PBEsol predicts that Y2Mg3Cd5 (space group Amm2) has a DOS within ~0.2 eV of E$_F$ of 0.540 states/eV per atom.

PBE gives tetragonal Ir-Pd compound Ir$_2$Pd (space group I4/mmm) a DOS within ~0.2 eV of E$_F$ of 1.334 states/eV per atom.

PBE predicts that orthorhombic Ti$_2$NbCN$_2$ (space group Imm2) has a DOS within ~0.2 eV of E$_F$ of 0.379 states/eV per atom.

LDA predicts that L10 iron platinum (space group P4/mmm) (+1% biaxial strain in (001), no Poisson relaxation) has a DOS within ~0.2 eV of E$_F$ of 0.743 states/eV per atom, a Fermi-surface average of v$_F$ of 4.496 10⁵ m/s, a degree of spin polarisation around E$_F$ of -21.11 %, a maximum atom-resolved spin moment of 2.711 μB, an energy difference ΔE with respect to the unstrained lattice of 4.316 meV atom⁻¹ and an avg. in-plane stress (+ = tension) of 5.390 GPa. Experiment gives FePt (P4/mmm) an ordered moment of 2.8 μB (for Fe, by neutron diffraction, on a bulk sample).

LDA predicts that NbSe2 (space group P63/mmc) (on the lattice of NbS2) has a DOS within ~0.2 eV of E$_F$ of 0.691 states/eV per atom.

PBE predicts that a sheet of scandium niobium selenide ScNbSe$_6$ (remark: doubtful) has a DOS within ~0.2 eV of E$_F$ of 0.307 states/eV per atom.

PBEsol predicts that Pr2MgSnO6 (space group P4/mmm) (at 5 GPa) has a DOS within ~0.2 eV of E$_F$ of 1.740 states/eV per atom, a degree of spin polarisation around E$_F$ of 100 % and a maximum atom-resolved spin moment of 1.917 μB.

r²SCAN gives tetragonal Fe-Pd-Pt-Ni compound FePd$_2$PtNi$_4$ (space group P4mm) a DOS within ~0.2 eV of E$_F$ of 0.983 states/eV per atom, a degree of spin polarisation around E$_F$ of -68.46 % and a maximum atom-resolved spin moment of 3.278 μB.

PBEsol predicts that hexagonal SiGe (space group P6$_3$/mmc) has a DOS within ~0.2 eV of E$_F$ of 0.367 states/eV per atom and a structural energy difference relative to the Pmma form of 256.8 meV atom⁻¹.

PBE+rVV10L gives Ta3WC4 (space group R-3m) a DOS within ~0.2 eV of E$_F$ of 0.339 states/eV per atom.

PBE predicts that trigonal chromium manganese selenide CrMnSe$_2$ (space group P-3m1) (under 2.5 GPa pressure) (remark: not the ground state) has a DOS within ~0.2 eV of E$_F$ of 0.500 states/eV per atom, a degree of spin polarisation around E$_F$ of -6.44 % and a maximum atom-resolved spin moment of 3.797 μB.

PBE predicts that orthorhombic Sc-Fe-Rh compound ScFeRh (space group Imma) ((001)-plane biaxial strain: +3%) has a DOS within ~0.2 eV of E$_F$ of 0.823 states/eV per atom, a degree of spin polarisation around E$_F$ of -2.66 %, a maximum atom-resolved spin moment of 2.330 μB, an energy difference ΔE with respect to the unstrained lattice of 14.25 meV atom⁻¹ and an avg. in-plane stress (+ = tension) of 4.827 GPa.